DFT results

rhombohedral GaAl3As3Bi (R3m)
functional: LDA
volume: 24.3 Å³ per atom

trigonal Mn2SSe (P3m1), lattice fixed to that of Zn2SSe
functional: PBE
N(E) within ~0.2 eV of EF: 0.753 states/eV per atom
Fermi velocity averaged over the Fermi surface: 2.083 10⁵ m/s
degree of spin polarisation around EF: -44.91 %
largest local spin magnetic moment μ_spin: 4.133 μ_B

tetragonal YPt2Si2 (P4/nmm)
functional: PBE
enthalpy of formation: -1.09 eV/atom

monoclinic Sn5Sb (Cm)
functional: PET-OMAD-S (machine-learned potential)
lowest optical-branch frequency at the BZ center (negative for an imaginary mode): 33.89 cm-1

CdHgZnSe3 (Imm2), -2.25% uniaxial strain along [100], other dimensions held
functional: PBEsol+D3(BJ)+U
remark: doubtful: the gap is so narrow that the bands may be crossed or inverted
calculated smallest direct gap: 0.115 eV

Mn6IrFeN2 (Fm-3m), +2.4% biaxial strain in the (001) plane, other dimensions held
functional: PET-OMat-S (machine-learned potential)
strain-induced change in total energy: 7.661 meV/atom
mean in-plane normal stress in the tension-positive convention: 4.390 GPa

tetragonal AgCu2I3 (I-4m2)
functional: PBEsol
volume: 28.3 Å³ per atom

cubic Pt2CuHg (Fm-3m)
functional: WC
N(E) within ~0.2 eV of EF: 0.255 states/eV per atom
Fermi velocity averaged over the Fermi surface: 7.739 10⁵ m/s

trigonal GaAl3N4 (P3m1), under biaxial strain of -1% in the (0001) plane
functional: GW (G0W0@PBEsol)
calculated smallest direct gap: 4.882 eV
lab value: Al0.75Ga0.25N (alloy, wurtzite, P63mc): band gap = 5.25 eV (film, 300 K, deep-UV photoluminescence)

tetragonal SnSiO4 (P-42_1m)
functional: PBE
calculated E_gap: 2.08 eV

MoReS4, 2D form
functional: PBEsol
N(E) within ~0.2 eV of EF: 0.546 states/eV per atom

orthorhombic Mn2SeTe (C222), uniaxial [001] strain of +1%
functional: PBEsol
magnetic moment per atom: 0.00 μ_B/atom